Computed values

- tetragonal ordered CoGa0.2Al0.8 (P4/mmm): DFT-r2SCAN cell volume per atom 11.3 Å³/atom
- hexagonal ordered GaTe0.5Se0.5 (P63mc): PET-MAD-S 1.6+D3(BJ) (machine-learned potential) cell volume per atom 27.2 Å³/atom
- monoclinic Al2AuPt (P21/c): PET-OMat-S (machine-learned potential) cell volume per atom 16.8 Å³/atom
- rhombohedral Ca2Ga9Sr (R-3m): SG4 cell volume per atom 20.1 Å³/atom
- monoclinic MgMoO4 (C2/c): PET-MAD-S 1.6+D3(BJ) (machine-learned potential) cell volume per atom 11.6 Å³/atom; vs measured: MgMoO4 (C2/m): volume 13.23 Å³/atom (293 K, diffraction)
- orthorhombic Ir2LaSi2 (Fmmm): PET-OMAD-S (machine-learned potential) cell volume per atom 17.2 Å³/atom; vs measured: Ir2LaSi2 (I4/mmm): volume 17.18 Å³/atom (diffraction)
- Mo3Ru2Ni (P-6m2): r²SCAN+rVV10 cell volume per atom 14.0 Å³/atom
- triclinic AsNb2P7Ta2 (P1): DFT-PBEsol cell volume per atom 15.9 Å³/atom